Calculated properties

1. zinc-blende CdS in F-43m: HSE06 heat of formation -0.77 eV per atom; vs experiment: formation enthalpy -148 kJ/mol, or -0.765 eV per atom (give or take 0.022, at 298 K, by oxide melt solution calorimetry)
2. VO2F·H2O in Cm: r2SCAN+rVV10 heat of formation -1.94 eV per atom
3. Ga1 In1 N2 in P3m1: HSE06 heat of formation -0.16 eV per atom
4. Co1 Cu5 Li6 O12 in C2/m: r2SCAN heat of formation -1.32 eV per atom
5. As1 Ho1 S4 in I41/acd: r2SCAN+rVV10 heat of formation -1.01 eV per atom
6. B1 Cu1 O2 in Cc: HSE06 heat of formation -1.70 eV per atom
7. In1 Te1 Tl1 in P-3m1: PBEsol heat of formation -0.19 eV per atom
8. Sc3Sb in Pm-3m: r2SCAN heat of formation -0.57 eV per atom
9. Cs2(NH2)F in Cm: r2SCAN heat of formation -1.20 eV per atom
10. Hg2WO4 in C2/c: r2SCAN+D4 heat of formation -1.51 eV per atom; vs experiment: Hg2WO4 (phase not stated): formation enthalpy -958 kJ/mol, or -1.42 eV/atom (298 K)
11. B1 Ba1 Br1 H4 in R3m: r2SCAN heat of formation -0.91 eV per atom
12. Au2 C4 N4 Pb1 in I4/mmm: r2SCAN+rVV10 heat of formation 0.33 eV per atom
13. F6 Ge1 Hg1 in R-3: r2SCAN heat of formation -2.28 eV per atom
14. CsBTeS in C2/m: r2SCAN+rVV10 heat of formation -0.71 eV per atom
15. KAgI2 (potassium diiodoargentate) in Cmc21: PBEsol heat of formation -0.82 eV per atom
16. Zr4CN3 in P4/mmm: r2SCAN heat of formation -1.73 eV per atom